First-principles data

VO [R-3m] by PBE → highest spin moment of any atom 1.807 μB
Na2ReI6 [R-3], sheet, 2 layers by LDA → highest spin moment of any atom 2.062 μB
Na$_2$MnZnSb$_2$ [P-4m2] by PBE → highest spin moment of any atom 3.800 μB
GdH$_3$O$_3$ [P6$_3$/m] by PBE → highest spin moment of any atom 6.792 μB
ZnCdAl4O8 [F-43m], neutral Cd-on-Al antisite, 28-atom cell by r2SCAN → highest spin moment of any atom 0.153 μB
Sr2CoReO6 [I4/m], (100) surface, 11.2 Å film by PBE (remark: not the ground state) → highest spin moment of any atom 2.232 μB
CuCrS$_2$ [R3m], (11-20) surface plane, 5.2 Å film by PBEsol → highest spin moment of any atom 3.006 μB
Mn$_2$ZrSnO$_6$ [R3] by PBE (remark: not the ground state) → highest spin moment of any atom 4.445 μB, formation energy referenced to the R3c phases of MnZrO$_3$ and MnSnO$_3$ 1.805 meV/atom
rutile-type MnF$_2$ by PBE → highest spin moment of any atom 4.545 μB; vs expt.: ordered moment 5.04 μB (for Mn, the spin part alone, by magnetic x-ray diffraction)
Mn2SeSO8 [Amm2] by rSCAN → highest spin moment of any atom 4.476 μB
MgFeF4 [Cmmm], (100) surface, 10.0 Å film by PBE+U → highest spin moment of any atom 3.638 μB
FeCl$_3$ [P312], sheet, 1 layer by PBEsol → highest spin moment of any atom 3.902 μB